CaMn2Sb2 (P-3m1, #164); WC (remark: not the ground state); density of states within about 0.2 eV of the Fermi level: 1.033 states/eV per atom; spin polarisation near the Fermi level: -33.82 %; largest spin moment on one atom: 2.839 μB [experiment: ordered moment = 2.8 μB (trigonal CaAl2Si2-type, for Mn, neutron diffraction)]
Ta6W (C2/m, #12); DFT-PBEsol; density of states within about 0.2 eV of the Fermi level: 1.132 states/eV per atom